compound & symmetry & case & experiment & method & remark & result \\
\hline
ZnIn2O4 (zinc indate) & Pnma & -2.4% strain applied along the [100] axis & - & PBEsol & - & length of lattice vector a 10.17 Å; cell parameter along the b axis 3.313 Å; cell length c 10.67 Å; calculated density 6.629 g/cm³; average nearest-neighbour interatomic distance 1.993 Å; shortest bond length from O to its first coordination sphere 1.836 Å \\
V2ZrSi2 & I4/mmm & - & - & MACE-MPA-0 (machine-learned potential) & without LO-TO splitting & top zone-centre optical mode 445 cm⁻¹ \\
Ag & Fm-3m & - & bulk modulus 105 GPa (adiabatic) & PBE & - & bulk modulus 92 GPa \\
GeS & R3m & -1.5% biaxial strain in the (0001) plane & - & PBEsol & - & lowest q = 0 optical phonon frequency ν_opt (minus sign if imaginary) 114.0 cm⁻¹ \\
LiCuFBr & R3m & - & - & PET-MAD-S 1.6 (machine-learned potential) & - & single-crystal elastic constant C44 9.86 GPa \\
TaSi3C2Ge2 & Pm & uniaxial ε_[100] = +1.6%, ε_⊥ = 0 & - & PW91 & - & density of electronic states g(E) within roughly 0.2 eV on either side of the Fermi level 0.177 states/eV per atom \\
SnSi5 & P3m1 & -1.2% biaxial strain in the (0001) plane & - & GFN1-xTB (tight binding) & - & strain energy E_s 3.436 meV atom⁻¹; average in-plane stress (tensile positive) -1.921 GPa \\
HfTiO4 & I-4m2 & at 15 GPa & - & PBE & - & mean atomic volume 12.0 Å³ per atom \\
SnTiSr2O6 & P4/mmm & - & - & PBE & - & mean atomic volume 13.1 Å³ per atom \\
FeMnLa2Si2 & P-4m2 & - & - & LDA & - & net spin moment 0.26 Bohr magnetons per atom \\
ZrHfY2O7 & Cm & constrained to the Y2HfTiO7 lattice & - & r²SCAN & doubtful & hole eff. mass (directional harmonic avg.) 3.375 m_0 \\
Gd2Mg3Ca3 & R-3m & - & - & PBEsol & - & mean atomic volume 31.0 Å³ per atom \\
2H-WSe2 & P63/mmc & -0.5% biaxial strain in the (0001) plane & - & PBE+D3(BJ) & - & strain energy E_s 0.771 meV atom⁻¹; average in-plane stress (tensile positive) -1.189 GPa \\
Hf2SSe2Te & P3m1 & -1.2% biaxial strain parallel to (0001) & - & PBE+D3(BJ) & - & strain component in the direction normal to (0001) 0.486 % \\
rutile iron(II) fluoride & - & constrained to the MnF2 lattice & unstrained FeF2 (P42/mnm): ordered moment 4.05 μB (for Fe, at a low temperature) & r²SCAN & - & maximum site-projected spin moment 3.440 μB \\
LaFe4P12 & Im-3 & +1.5% biaxial strain in the (001) plane & - & PBEsol & - & strain energy E_s 7.402 meV atom⁻¹; average in-plane stress (tensile positive) 5.616 GPa \\
WC-type tantalum nitride & - & +1% biaxial strain parallel to (0001) & TaN (WC type, P-6m2): a = 2.933, c = 2.864 Å (formed under pressure); unstrained TaN (phase not stated): density 13800 kg/m³ & PBEsol & - & length of lattice vector a 2.955 Å; cell length c 2.863 Å; calculated density 14.95 g/cm³; average nearest-neighbour interatomic distance 2.227 Å; shortest bond length from N to its first coordination sphere 2.227 Å; maximum distance from N to its first-shell neighbors 2.227 Å \\
GaSc3N4 & R-3m & - & - & PBEsol & - & calculated density 5.035 g/cm³; average nearest-neighbour interatomic distance 2.198 Å; length of lattice vector a 3.137 Å; cell length c 30.25 Å; ⟨d⟩ from the Ga site to its 6 NNs 2.161 Å \\
PbSi2N4 & Cc & - & - & GLLB-SC & doubtful & hole eff. mass (directional harmonic avg.) 1.352 m_0 \\
Mo4S3Se5 & P3m1 & -0.8% biaxial strain in the (0001) plane & - & PBE+D3(BJ) & - & calculated lowest direct band-gap energy E_dir 1.206 eV \\
NaScF4 & R-3m & +0.8% strain applied along the [0001] axis & - & GLLB-SC & doubtful & hole eff. mass (directional harmonic avg.) 2.916 m_0 \\
Hf2NbTi2C5 & Imm2 & +1% biaxial strain in the (001) plane & - & PET-OMat-S (machine-learned potential) & - & strain energy E_s 3.682 meV atom⁻¹; average in-plane stress (tensile positive) 5.128 GPa \\
CsBiF6 (cesium hexafluorobismuthate) & R-3 & - & - & PBEsol & doubtful & lowest q = 0 optical phonon frequency ν_opt (minus sign if imaginary) 62.90 cm⁻¹ \\
Zr2Hf3N5 & C2/m & -2% strain applied along the [100] axis & - & PET-MAD-S 1.6 (machine-learned potential) & - & strain energy E_s 3.876 meV atom⁻¹; applied uniaxial stress (σ > 0 for tension) -5.219 GPa \\
YAlO3 (yttrium orthoaluminate) & P3m1 & - & YAlO3 (P63/mmc): volume 12.34 Å³/atom (diffraction) & PBEsol & - & mean atomic volume 11.9 Å³ per atom \\
HfNbSi2C4 & P3m1 & +1.5% uniaxial strain along [0001] & - & optB88-vdW & - & mean atomic volume 13.1 Å³ per atom \\
BaSrCd10 & P6/mmm & - & - & PET-OMAD-S (machine-learned potential) & without LO-TO splitting & top zone-centre optical mode 176 cm⁻¹ \\
NbCrPbCaO6 & F-43m & constrained to the SrPbCrNbO6 lattice & - & PBE & - & average nearest-neighbour interatomic distance 2.153 Å; ⟨d⟩ from the Ca site to its 12 NNs 2.816 Å \\
Cr2OTeI2 & Pmm2 & - & - & TPSS & doubtful: it includes the strain energy of another functional's geometry & formation energy -0.44 eV/atom \\
SnCuAg2 & P3m1 & at p = 2.5 GPa & - & r²SCAN & - & length of lattice vector a 3.041 Å; cell length c 8.796 Å; calculated density 9.384 g/cm³; average nearest-neighbour interatomic distance 2.722 Å; shortest bond length from Ag to its first coordination sphere 2.651 Å; maximum distance from Ag to its first-shell neighbors 3.041 Å \\
ZnCuO2 & P-4m2 & +3% biaxial strain parallel to (001) & - & LDA & - & density of electronic states g(E) within roughly 0.2 eV on either side of the Fermi level 0.599 states/eV per atom; strain energy E_s 4.051 meV atom⁻¹; average in-plane stress (tensile positive) 2.026 GPa \\
Li4H4SeSO10 & P1 & - & - & PET-MAD-S 1.6 (machine-learned potential) & - & mean atomic volume 10.7 Å³ per atom \\